DFT results

With r²SCAN-L, we obtain for LaBi3In4O12 (space group Pm) a m_e* of 1.00 m_0.

Calculations on TiNb3C2As2 (space group P3m1) with PBEsol yield a ΔE_f of -0.83 eV/atom.

With HSE06, we obtain for a (110) slab of Fe2GeSi (space group P4/mmm) (7.9 Å thick film) a work function Φ of 4.80 eV.

With HISS, we obtain for a (010) slab of YScIn2N4 (space group P2_1/m) (8.3 Å thick film) (remark: doubtful: it includes the strain energy of another functional's geometry) a surface energy γ of 2.37 J/m2.

Calculations on a nanosheet of HfSn2S3Se3 (space group R3) (layer count 1) with optPBE-vdW (remark: doubtful: it includes the strain energy of another functional's geometry) yield a ΔE_f of -0.65 eV/atom.

With PBEsol, we obtain for a neutral La interstitial in La2PoH4 (space group R-3m) (49-atom simulation cell) a computed largest gap near E_F of 0.608 eV and a computed HOMO-LUMO gap of 0.000 eV.

With PBEsol, we obtain for Pt on the Ni site in PdNiZn5 (space group P4/mmm) (substitution level 1/4) (remark: doubtful) a substitution energy of -0.58 eV.

Calculations on Au on the Rh site in Mg2RhAl3 (space group R-3m) (substitution level 1/4) with HSE06 (remark: doubtful) yield a near-Fermi-level density of states (DOS, window half-width ≈ 0.4 eV) of 0.280 states/eV per atom.

Calculations on a (010) film of Ti4Fe2As3 (about 11 Å thick ({10-10} on the underlying hexagonal axes), with Zr for the outermost Ti) with r2SCAN yield a net magnetic moment μ of 0.43 μ_B/atom.

Calculations on a neutral vacancy on the Zr sublattice in Hf2Zr2N3 (space group P-1) (28-atom supercell, referenced to the pure elements) with PBEsol yield a defect formation enthalpy ΔH_f of 3.53 eV.

Calculations on In4AlP2Sb3 (space group Imm2) with r2SCAN yield a hole eff. mass (directional harmonic avg.) of 0.087 m_0.

With PBEsol, we obtain for PtAgCu2 (space group R-3m) a near-Fermi-level density of states (DOS, window half-width ≈ 0.2 eV) of 0.347 states/eV per atom, a Hill-averaged shear modulus G_H of 63.59 GPa, an isotropic Young's modulus in the Voigt–Reuss–Hill (VRH) scheme of 170.4 GPa, an elastic stiffness constant C11 of 297.8 GPa, an elastic stiffness constant C12 of 130.8 GPa and an elastic stiffness constant C13 of 117.2 GPa.

Calculations on a neutral vacancy on the Na sublattice (site 1 of 2) in K2Na3AuO4 (space group C2/m) (30-atom supercell, referenced to the pure elements) with PBEsol yield a defect formation enthalpy ΔH_f of 2.93 eV.

With PBEsol, we obtain for a neutral vacancy on the La sublattice in La2VRh3As4 (space group P-4m2) (30-atom supercell, referenced to the pure elements) a defect formation enthalpy ΔH_f of 4.61 eV.

With HSE06, we obtain for a (100) slab of La2Pd4P3 (space group I-4m2) (8.3 Å thick film) a near-Fermi-level density of states (DOS, window half-width ≈ 0.2 eV) of 0.395 states/eV per atom.

With r2SCAN, we obtain for a thin (111)-oriented layer of Y6Al2C (film thickness ~11 Å, plane indexed on the ordered lattice, In replacing the outermost Al atoms) a computed VBM–CBM gap of 0.00 eV.

With r2SCAN, we obtain for Ga on the Zn site (site 4 of 4) in HgZnSe2 (space group P3m1) (substitution level 1/12) a cell length a of 4.182 Å, a cell length c of 27.73 Å, an average distance from the dopant site to its 4 nearest neighbors of 2.512 Å and a per-atom volume change ΔV/V_0 of 1.009 %.

With HSE06, we obtain for Ti on the Al site in Co2AlSi2 (space group P-3m1) (substitution level 1/6) a near-Fermi-level density of states (DOS, window half-width ≈ 0.4 eV) of 0.233 states/eV per atom.

Calculations on a (11-20) slab of InAl3BAs5 (space group R3m) (5.9 Å thick film) with LDA yield an ionization energy of 4.88 eV.

Calculations on a nanosheet of P2S3 (diphosphorus trisulfide) (space group Pmn2_1) (2 monolayers) with rVV10 yield a hole eff. mass (directional harmonic avg.) of 3.498 m_0.

Calculations on a neutral vacancy on the Si sublattice (site 6 of 6) in Sn2Si6C5Ge3 (space group Pm) (32-atom supercell, referenced to the pure elements) with PBEsol yield a defect formation enthalpy ΔH_f of 0.09 eV.

Calculations on a (11-20) slab of NbCuSe2 (space group P6_3mc) (7.0 Å thick film) with PET-OMat-S (machine-learned potential) yield a surface energy γ of 0.73 J/m2.

Calculations on SrO2 (strontium dioxide) (space group I4/mmm) with PBEsol yield an atomic volume of 13.6 Å^3/atom. In experiments on it, the volume is 13.76 Å³/atom (diffraction).

With HSE06, we obtain for P on the S site (next to 2 Cu and 2 Fe) in CuFe2S3 (space group Pnma) (substitution level 1/12) (remark: doubtful: it relaxed to a cell whose proportions differ from the given one's by over 8%) a near-Fermi-level density of states (DOS, window half-width ≈ 0.4 eV) of 0.263 states/eV per atom.